{"compound": "10H-ZnS", "space_group": "P6_3mc", "system": "biaxial ε_∥ = -0.75%, (11-20) plane", "method": "r2SCAN meta-GGA", "remark": "without LO-TO splitting", "highest Γ-point phonon frequency [cm^-1]": 346, "observed": "unstrained ZnS (F-43m): highest zone-centre phonon = 277 cm⁻¹ (Raman scattering at room temperature)"}
{"compound": "hexagonal Ti4GaN2S", "space_group": "P-6m2", "method": "DFT (PBEsol)", "remark": "without LO-TO splitting", "highest Γ-point phonon frequency [cm^-1]": 600}
{"compound": "monoclinic BeCuGaSe3", "space_group": "Cm", "method": "revPBE0+SOC", "remark": "without LO-TO splitting", "highest Γ-point phonon frequency [cm^-1]": 515}
{"compound": "hexagonal Ta4Co3", "space_group": "P6/mmm", "method": "DFT (PBEsol)", "remark": "without LO-TO splitting", "highest Γ-point phonon frequency [cm^-1]": 307}
{"compound": "rhombohedral BaMgPdCd", "space_group": "R3m", "method": "HSE06 hybrid DFT", "remark": "without LO-TO splitting", "highest Γ-point phonon frequency [cm^-1]": 241}
{"compound": "trigonal NbMoAs2", "space_group": "P3m1", "method": "PET-OMat-S (machine-learned potential)", "remark": "without LO-TO splitting", "highest Γ-point phonon frequency [cm^-1]": 283}
{"compound": "tetragonal Pd3Zn", "space_group": "I4/mmm", "method": "PET-OMAD-S (machine-learned potential)", "remark": "without LO-TO splitting", "highest Γ-point phonon frequency [cm^-1]": 221}
{"compound": "tetragonal RbAuC2", "space_group": "P4/mmm", "system": "uniaxial strain ∥ [001]: -1.5%", "method": "DFT (PBEsol)", "remark": "without LO-TO splitting", "highest Γ-point phonon frequency [cm^-1]": 2039, "observed": "unstrained RbAuC2 (P4/mmm): highest zone-centre phonon = 1991 cm⁻¹ (powder, Raman)"}
{"compound": "orthorhombic Hf2Nb2CN3", "space_group": "Pmm2", "method": "DFT (PBEsol)", "remark": "without LO-TO splitting", "highest Γ-point phonon frequency [cm^-1]": 637}
{"compound": "tetragonal Hf2Ge", "space_group": "I4/mcm", "system": "+1% strain along [110], no Poisson relaxation", "method": "HSE06 hybrid DFT", "remark": "without LO-TO splitting", "highest Γ-point phonon frequency [cm^-1]": 249}
{"compound": "tetragonal ordered AlAs0.5Sb0.5", "space_group": "P-4m2", "method": "GAM", "remark": "without LO-TO splitting", "highest Γ-point phonon frequency [cm^-1]": 343}
{"compound": "tetragonal Rb2TeCl2Br4", "space_group": "I4/m", "method": "PET-OMat-S (machine-learned potential)", "remark": "without LO-TO splitting", "highest Γ-point phonon frequency [cm^-1]": 243}
{"compound": "trigonal WTiMoS6", "space_group": "P3m1", "method": "rVV10", "remark": "without LO-TO splitting", "highest Γ-point phonon frequency [cm^-1]": 431}
{"compound": "tetragonal RbMg4Sb3", "space_group": "P4/mmm", "system": "pressurized to 4 GPa", "method": "vdW-DF2", "remark": "without LO-TO splitting", "highest Γ-point phonon frequency [cm^-1]": 285}
{"compound": "BaPdZn2Si", "space_group": "I4mm", "system": "+4.5% shear strain between [110] and [001]", "method": "DFT (PBEsol)", "remark": "without LO-TO splitting", "highest Γ-point phonon frequency [cm^-1]": 285}
{"compound": "cubic ordered Rb0.5K0.5Br", "space_group": "Fm-3m", "method": "PET-MAD-S 1.6 (machine-learned potential)", "remark": "without LO-TO splitting", "highest Γ-point phonon frequency [cm^-1]": 88}
{"compound": "tetragonal Mg2AgGaSe4", "space_group": "I-42m", "method": "DFT (PBEsol)", "remark": "without LO-TO splitting", "highest Γ-point phonon frequency [cm^-1]": 281}
{"compound": "AgSeO3", "space_group": "P21/m", "method": "DFT (PBEsol)", "remark": "without LO-TO splitting", "highest Γ-point phonon frequency [cm^-1]": 767}
{"compound": "cubic TiAgZnAl", "space_group": "F-43m", "method": "HSE03+SOC", "remark": "without LO-TO splitting", "highest Γ-point phonon frequency [cm^-1]": 232}
{"compound": "tetragonal Sc2ZnIn", "space_group": "P4/mmm", "system": "+6.75% shear deformation between [100] and [001]", "method": "r2SCAN meta-GGA", "remark": "without LO-TO splitting", "highest Γ-point phonon frequency [cm^-1]": 231}
{"compound": "1T-TiS2", "space_group": "P-3m1", "system": "+2.4% shear strain between [1-100] and [11-20]", "method": "HSE06+D3(BJ)", "remark": "without LO-TO splitting", "highest Γ-point phonon frequency [cm^-1]": 415}
{"compound": "geversite (PtSb2)", "system": "(001)-plane biaxial strain: -2.25%, cell clamped out of plane", "method": "r2SCAN meta-GGA", "remark": "without LO-TO splitting", "highest Γ-point phonon frequency [cm^-1]": 214, "observed": "unstrained PtSb2 (Pa-3): highest zone-centre phonon = 202 cm⁻¹ (single crystal, 295 K, far-infrared reflectivity)"}
{"compound": "rhombohedral ordered Cd0.6Hg0.4Te", "space_group": "R3m", "method": "DFT (PBEsol)", "remark": "without LO-TO splitting", "highest Γ-point phonon frequency [cm^-1]": 154}
{"compound": "In2B5N4As3", "space_group": "Cm", "method": "DFT (PBEsol)", "remark": "without LO-TO splitting", "highest Γ-point phonon frequency [cm^-1]": 1162}